Simulation summary

With HSE06@PBE, we obtain for the cubic F1 Rb1(001) surface (space group Fm3̄m) (5.5 Å film) a calculated bandgap energy of 6.65 eV. Experiment gives bulk F1 Rb1 (Fm-3m) a band gap of 10.3 eV.

With MS2, we obtain for monoclinic Mo1 S2 Se2 W1 (space group Cm) a calculated bandgap energy of 0.86 eV. Measurements on Mo1 S2 Se2 W1 (alloy, P63/mmc) find an optical gap of 1.74 eV (nanostructure, UV-Vis absorbance).